When hexagonal B8Mg3Sc (P6/mmm, #191) is calculated with GGA-PBEsol, the elastic Debye temperature θD is 1078 K.

When tetragonal AlBP2 (P-4m2, #115) is calculated with GGA-PBEsol, the elastic Debye temperature θD is 700.6 K.

We ran PET-OMAD-S (machine-learned potential) on cubic ordered SnSb0.25As0.75 (Pm-3m, #221) and found that its elastic Debye temperature θD is 229.2 K.

We ran GGA-PBEsol on hexagonal C2TaV (P-6m2, #187) and found that its elastic Debye temperature θD is 534.9 K.

We ran GGA-PBEsol on trigonal CNbOV (P3m1, #156) and found that its elastic Debye temperature θD is 660.3 K.

When AlB2-type B2Nb (P6/mmm, #191) is calculated with GGA-PBEsol, the elastic Debye temperature θD is 883.5 K. As measured, it has a Debye temperature of 720 K (300 K).

We ran GGA-PBEsol on cubic In2Zn (Fm-3m, #225) and found that its elastic Debye temperature θD is 161.6 K.

When monoclinic HfSe2 (P2_1/c, #14) is calculated with GGA-PBEsol, the elastic Debye temperature θD is 240.1 K.

When TaRuNiAl (P4mm) is calculated with r²SCAN, the elastic Debye temperature θD is 333.6 K.

We ran GGA-PBEsol on ε-H2Zr (at 15 GPa) (remark: doubtful) and found that its elastic Debye temperature θD is 440.9 K.

We ran GGA-PBEsol on orthorhombic HInO2 (Pmn2_1, #31) and found that its elastic Debye temperature θD is 507.1 K.

We ran GGA-PBEsol on hcp Ru (P63/mmc) (at 6 GPa) and found that its elastic Debye temperature θD is 589.6 K. Experiment gives Ru (hexagonal, P63/mmc) at ambient pressure a Debye temperature of 600 K (approximate).

When Au (Fm-3m) is calculated with GGA-PBE, the elastic Debye temperature θD is 132.4 K. When it is measured, the Debye temperature is 165 K (fcc).

When trigonal Mo2Ta (P-3m1, #164) is calculated with GGA-PBEsol, the elastic Debye temperature θD is 380.1 K.

We ran LDA on orthorhombic CaCl2 (Pnnm) and found that its elastic Debye temperature θD is 247.3 K.

When tetragonal AgAlCuTi (P4mm, #99) is calculated with GGA-PBEsol, the elastic Debye temperature θD is 372.9 K.

When TiCuAl2 (P4/mmm) is calculated with r²SCAN, the elastic Debye temperature θD is 569.5 K.

We ran GGA-PBEsol on tetragonal AgAl3 (P4/mmm, #123) and found that its elastic Debye temperature θD is 392.1 K.

When tetragonal C2MoSi (P-4m2, #115) is calculated with GGA-PBEsol, the elastic Debye temperature θD is 484.0 K.

We ran r²SCAN+D3(BJ) on tetragonal AsCNbTi (P4/mmm, #123) and found that its elastic Debye temperature θD is 565.4 K.

We ran GGA-PBEsol on AlZrC2 (R-3m) and found that its elastic Debye temperature θD is 597.8 K.

We ran r²SCAN on cubic CaCd (Pm-3m, #221) (in the unit cell of SrCd) and found that its elastic Debye temperature θD is 196.9 K.

When tetragonal PW (I4_1md, #109) is calculated with GGA-PBEsol, the elastic Debye temperature θD is 431.9 K. In the lab, PW (Pnma) shows a Debye temperature of 472 K (single crystal, calorimetric, low-temperature specific heat).

We ran PW91 on cubic ordered Ta0.5Nb0.5 (Pm-3m, #221) and found that its elastic Debye temperature θD is 246.2 K. In experiments on Ta0.5Nb0.5 (alloy, Im-3m), the Debye temperature is 260 K (calorimetric, low-temperature specific heat).

We ran r²SCAN on tetragonal ordered Hf0.5Zr0.5Ge0.5Si0.5 (P4/mmm, #123) and found that its elastic Debye temperature θD is 322.9 K.

When trigonal CHfNNb (P3m1, #156) is calculated with GGA-PBEsol, the elastic Debye temperature θD is 573.3 K.

When B1 MgSe is calculated with PBEsol+D3(BJ), the elastic Debye temperature θD is 417.4 K.

When tetragonal AgAl2Ti (P4/mmm, #123) is calculated with GGA-PBEsol, the elastic Debye temperature θD is 453.4 K.

We ran GGA-PBEsol on CsCl-type CaPd (Pm-3m, #221) and found that its elastic Debye temperature θD is 230.5 K.

We ran GGA-PBEsol on rhombohedral Al2S3 (R-3c, #167) and found that its elastic Debye temperature θD is 564.2 K.

We ran r²SCAN on tetragonal CHfSiZr (P4/mmm, #123) and found that its elastic Debye temperature θD is 459.2 K.

When rhombohedral ordered KO3Br0.5Cl0.5 (R3m, #160) is calculated with SevenNet-0 (machine-learned potential), the elastic Debye temperature θD is 164.8 K.